DFT results

BiAs6 (space group C2/m) by PBE => N(E) within ~0.2 eV of EF 0.459 states/eV per atom
AlWMo2 (space group P2/m), +0.8% equibiaxial strain in (100) by r2SCAN => calculated band-gap energy 0.00 eV
InGa3P2As2 (space group Pmm2), +0.5% equibiaxial strain in (001) by BLYP => directional harmonic mean hole mass ⟨1/mh*⟩⁻¹ 0.116 m_e
alpha-PbO2-type SnO2 by HSE06@PBE => calculated band-gap energy 3.29 eV [observed: SnO2 (Pbcn): band gap = 3.74 eV (film, optical transmission)]
RuFe2Pd (space group P4/mmm) by PBE (remark: not the ground state) => N(E) within ~0.2 eV of EF 1.528 states/eV per atom, Fermi velocity averaged over the Fermi surface 2.008 10⁵ m/s, spin polarization near EF -30.52 %, maximum local spin moment 2.992 μB
orthorhombic Ca2Si (space group Pnma), +5.4% shear strain between [100] and [010] by PBEsol (remark: doubtful: the gap is so narrow that the bands may be crossed or inverted) => calculated lowest direct bandgap 0.145 eV [observed: unstrained Ca2Si (Pnma): band gap = 0.9 eV (298 K)]
LaScB2S6 (space group R-3) by PET-OMat-S+D3(BJ) (machine-learned potential) => Voigt–Reuss–Hill shear modulus 11.35 GPa, modulus of elasticity (Hill average) 32.23 GPa, C11 111.3 GPa, C12 62.90 GPa, C13 52.31 GPa, C33 69.51 GPa
TiVGe2Si2 (space group F222) by PBEsol => cell volume per atom 14.0 Å³ per atom
YSc2N3 (space group P21/m) by PET-OMAD-S (machine-learned potential) => isotropic aggregate VS 5.305 km s⁻¹, Debye temperature from elastic wave velocities 757.4 K
W3SnSe6Te2 (space group P-6m2) by optB88-vdW => cell volume per atom 24.2 Å³ per atom
Zr3HfSe8 (space group P-4m2) by HSE06@PBE (remark: doubtful: the step to a band edge, which was taken from another method's bands, may not hold here) => calculated band-gap energy 1.12 eV
TaNbMo2Al12 (space group Pmmm), -3.6% strain along [100], no Poisson relaxation by revTPSS => calculated band-gap energy 0.00 eV
Mg2CdZnO4 (space group Pm) by revPBE+D3(BJ) => directional harmonic mean hole mass ⟨1/mh*⟩⁻¹ 0.893 m_e
MgSnO3 (space group P4mm) by LDA (remark: doubtful) => average nearest-neighbour interatomic distance 1.993 Å, mean Sn-site bond distance (CN = 5) 2.001 Å
Cu2H2OS (space group Pm), uniaxial strain ∥ [010]: -0.8% by PBE => cell volume per atom 11.9 Å³ per atom
TaWMoN3 (space group R3), -0.75% equibiaxial strain in (0001) by PBE (remark: without LO-TO splitting) => highest-frequency Γ mode without LO–TO splitting 551 cm-1